Simulation summary

## AgAl₂Au₂La (space group P3̄m1), (101̄0) surface plane, 11.5 Å thick film
r2SCAN results
work function Φ: 4.36 eV

## Y2PdGa (space group Fm-3m), (110) surface, 12.4 Å film
PBEsol results
work function Φ: 3.49 eV

## cobalt (space group P6/mmm), (0001) surface plane, 10.4 Å thick film
HISS results
remark: doubtful: the cells may be in different spin or electronic states, so their differences needn't come from the stated change
work function Φ: 4.26 eV
experimental value: Co (hcp, P63/mmc): work function 5.1 eV ((0001) face, 300 K, photoemission)

## InMg₃Pd₂ (space group P4/mmm), (110) surface plane, 4.4 Å thick film
vdW-DF3-opt1 results
work function Φ: 4.09 eV